Computed values

## ordered Hf0.5Ti0.5MoSi2 in Pmm2, #25, Ge_Si (next to 2 Hf, 3 Mo, 6 Si and 1 Ti), 25% Ge substitution
GGA-PBE results
unit-cell parameter a: 3.058 angstrom
lattice parameter b: 7.922 angstrom
lattice constant c: 5.288 angstrom
average distance from the dopant site to its 12 nearest neighbors: 2.887 angstrom
relative change in mean atomic volume: 1.838 %

## ordered Hf0.75Zr0.25O2 in I-42m, #121, Si_Hf (site 2 of 2), site fraction 1/6
r2SCAN meta-GGA results
unit-cell parameter a: 5.006 angstrom
lattice constant c: 10.44 angstrom
average distance from the dopant site to its 4 nearest neighbors: 1.677 angstrom
relative change in mean atomic volume: -1.180 %

## Rh in Fm-3m, Pd substituting for Rh, 1 in 27
GGA-PBEsol results
unit-cell parameter a: 3.783 angstrom
average distance from the dopant site to its 12 nearest neighbors: 2.694 angstrom
relative change in mean atomic volume: 0.286 %

## InGaCdO4 in R3m
GGA-PBEsol results
unit-cell parameter a: 3.375 angstrom
lattice constant c: 27.06 angstrom

## SnCuO2 in P4mm, #99, Mg_Cu, site fraction 1/8
PBE+D3(BJ) results
unit-cell parameter a: 3.837 angstrom
lattice constant c: 4.241 angstrom
average distance from the dopant site to its 4 nearest neighbors: 2.031 angstrom
relative change in mean atomic volume: 2.062 %

## Sn3S2Se4 in P3m1, #156, Bi_Sn (site 2 of 3), site fraction 1/12
r2SCAN+D3(BJ) results
unit-cell parameter a: 3.786 angstrom
lattice constant c: 18.51 angstrom
average distance from the dopant site to its 6 nearest neighbors: 2.773 angstrom
relative change in mean atomic volume: 1.036 %

## BiSbBr6 in R3, #146
PBE+D3(BJ) results
unit-cell parameter a: 7.070 angstrom
lattice constant c: 19.10 angstrom
mass density: 4.881 g/cc
mean distance to the closest neighbouring atom: 2.833 angstrom
mean layer spacing: 6.366 angstrom

## ordered CdS0.75Se0.25 in P3m1, #156, P_Se, 25% P substitution
r2SCAN meta-GGA results
unit-cell parameter a: 4.178 angstrom
lattice constant c: 13.77 angstrom
average distance from the dopant site to its 4 nearest neighbors: 2.519 angstrom
relative change in mean atomic volume: -0.787 %

## RuO2 in P42/mnm
GGA-PBE results
unit-cell parameter a: 4.520 angstrom
lattice constant c: 3.118 angstrom
mass density: 6.935 g/cc
mean distance to the closest neighbouring atom: 1.954 angstrom
shortest interatomic distance: 1.954 angstrom
experiment: a = 4.51, c = 3.11 Å (tetragonal), density 7.05 g/cm³ (tetragonal, 298 K)

## CaV2O6 (calcium metavanadate) in C2/m, #12
GGA-PBE results
unit-cell parameter a: 10.80 angstrom
lattice parameter b: 3.656 angstrom
lattice constant c: 7.246 angstrom
experiment: a = 10.049, b = 3.671, c = 7.033 Å (powder XRD, on the paper's own axes)

## MgZnSiO4 in I2_12_12_1, #24, Al_Zn, site fraction 1/4
GGA-PBEsol results
unit-cell parameter a: 6.530 angstrom
lattice parameter b: 6.837 angstrom
lattice constant c: 7.145 angstrom
average distance from the dopant site to its 4 nearest neighbors: 1.794 angstrom
relative change in mean atomic volume: 0.456 %

## TaWS3Se in C2/m, #12
PBE+D3(BJ) results
unit-cell parameter a: 25.01 angstrom
lattice parameter b: 3.263 angstrom
lattice constant c: 5.654 angstrom
mass density: 7.965 g/cc
mean distance to the closest neighbouring atom: 2.446 angstrom
β (conventional cell): 102.6 degrees